Simulation summary

Calculations on Cu3Au-type MnPt3(111) surface (15.6 Å film) with PBEsol yield a largest atomic spin magnetic moment of 3.914 μ_B.
Calculations on Pb3ZrTi2O9 [Pm] with PBEsol yield a lattice parameter a of 5.784 Å, a unit-cell edge length b of 3.968 Å and a unit cell dimension c of 8.936 Å.
With HSE06, we obtain for wurtzite CdTe(10-10) surface [#186] (16.2 Å film) an ionization potential of 5.78 eV. Experimentally, CdTe (F-43m) has an ionisation energy of 5.78 eV.
Calculations on ordered Mg0.5Zn0.5O [#166] with MACE-MPA-0+D3(BJ) (machine-learned potential) yield a ΔEf of -2.22 eV per atom.
With PET-MAD-S 1.6 (machine-learned potential), we obtain for Sn2GeSi [P-4m2] an elastic stiffness coefficient c44 of 32.08 GPa, a Poisson's ratio (Hill) of 0.304 and a Vickers hardness HV from an empirical formula of 3.683 GPa.
Calculations on a neutral Hf antisite on the Ba site (Hf_Ba) (site 2 of 2) in Ba3HfPb2O9 (barium hafnium lead oxide) [#123] (30-atom cell, from the pure elements) with MACE-MPA-0 (machine-learned potential) yield a formation enthalpy of 2.90 eV.
Calculations on a 2D slab of 1T-SnS2 (3 layers) with r2SCAN+D3(BJ) yield an ionization potential of 6.99 eV. Measurements on SnS2 (P-3m1) find an ionisation energy of 6.54 eV.
With rSCAN, we obtain for Pb2ZrTiO6 [Pm] a theoretical largest gap near EF of 2.653 eV and a theoretical highest occupied to lowest unoccupied eigenvalue gap of 2.653 eV.
With WC, we obtain for a Nb-for-Sn substitution (Nb_Sn) in ordered Sn0.5Si0.5O2 [#113] (1 in 4) a total spin moment per cell of 1 μ_B and a largest atomic spin magnetic moment of 0.758 μ_B.
Calculations on the (100) surface of InGa2PAs2 [Imm2] (6.1 Å film) with HSE06@PBE yield a theoretical band gap of 1.07 eV.
With PBEsol, we obtain for Nb(110) surface [#229] (4.7 Å film) a theoretical band gap of 0.00 eV. In experiments on bulk Nb (Im-3m), the band gap is 0 eV (a metal, no gap).
With rVV10, we obtain for a Sb-for-Te substitution (Sb_Te) (site 5 of 7) in ordered W0.5Mo0.5Se0.25Te1.75 [#6] (1 in 14) a N(E) within ~0.4 eV of EF of 0.364 states/eV per atom.
Calculations on NaCl-type CsI with PBEsol yield a lattice parameter a of 7.646 Å. When it is measured, a = 7.66 Å (β, rock-salt).
With LAK, we obtain for an As-for-Si substitution (As_Si) (site 1 of 4) in ordered W0.75Mo0.25Si2 [#10] (12.5% As) a N(E) within ~0.4 eV of EF of 0.194 states/eV per atom.
Calculations on LaOBiTe2(110) surface [#129] (6.4 Å film) with MACE-MPA-0 (machine-learned potential) yield a surface energy of 0.51 J m⁻².
Calculations on a neutral Sb antisite on the S site (Sb_S) (next to 3 Mo and 1 Sb) in Mo6SbS8 [#148] (30-atom cell, from the pure elements) with PBE (remark: doubtful: it includes the strain energy of another functional's geometry) yield a formation enthalpy of 3.48 eV.
Calculations on ZrCuSiAs(100) surface [#129] (3.6 Å film) with RPBE yield a N(E) within ~0.2 eV of EF of 0.648 states/eV per atom.
Calculations on Sn3Si2Ge [#119] with PET-OMAD-S (machine-learned potential) yield a bulk modulus K of 56 GPa.
Calculations on the (11-20) surface of W6Mo [R-3] (17.9 Å film) with MS2 yield a work function Φ of 4.51 eV.
Calculations on a (100) film of ThCo2As2 (about 8 Å thick (on the ordered crystal's own axes), with Ru for the outermost Co) with LDA yield a net spin moment of 0.02 Bohr magnetons per atom.
Calculations on an Au-for-Ag substitution (Au_Ag) (next to 12 Ag) in intermetallic Ag3Cu2In [#187] (1 in 12) with r²SCAN yield a N(E) within ~0.4 eV of EF of 0.273 states/eV per atom.
Calculations on C49-TiSi2(001) surface (7.1 Å film) with LDA yield a work function Φ of 4.66 eV. Experimentally, TiSi2 (Fddd) has a work function of 4 eV.
Calculations on KRbSn2O3 (potassium rubidium tin oxide) [#166] with MACE-MPA-0 (machine-learned potential) yield a Voigt–Reuss–Hill shear modulus of 16.06 GPa, an E_VRH of 38.38 GPa, an elastic stiffness coefficient c11 of 66.51 GPa, an elastic stiffness coefficient c12 of 17.67 GPa, an elastic stiffness coefficient c13 of 3.89 GPa and an elastic stiffness coefficient c33 of 27.52 GPa.
Calculations on intermetallic TiAl [#187] with PET-OMAD-S (machine-learned potential) yield a mean atomic volume of 16.0 Å3/atom.
With MACE-MPA-0 (machine-learned potential), we obtain for CsCrCl3 (cesium chromium chloride) [#12] (remark: not the ground state) a mean atomic volume of 30.1 Å3/atom. Measurements on CsCrCl3 (P63mc) find a volume of 28.38 Å³/atom (diffraction).
Calculations on ordered Mg0.25Zn0.75S0.5Se0.5(11-20) surface [#156] (10.0 Å film) with PW91 yield a theoretical band gap of 2.15 eV.
With PBE+D3, we obtain for the (110) surface of Na2LiGaAs2 [Cmce] (4.6 Å film) an electron affinity (EA) of 2.71 eV.
With PBE+D3(BJ), we obtain for a neutral O vacancy defect (Vac_O) (next to 1 Al and 1 As) in Al2AsPO8 [#16] (24-atom cell, from the pure elements) a formation enthalpy of 0.20 eV.
With r²SCAN, we obtain for ordered Mg0.5Cd0.5Se(110) surface [#122] (4.2 Å film) an electron affinity (EA) of 3.43 eV.
With PBE+D3(BJ), we obtain for a 2D slab of 3R-MoS2 (3 layers) a cleavage energy of 0.55 J m⁻².
Calculations on Pt2Si3 (platinum silicide) [#194] with PBEsol yield a N(E) within ~0.4 eV of EF of 0.265 states/eV per atom.
Calculations on Ge3C(11-20) surface [#160] (7.3 Å film) with PBE yield a surface energy of 0.56 J m⁻².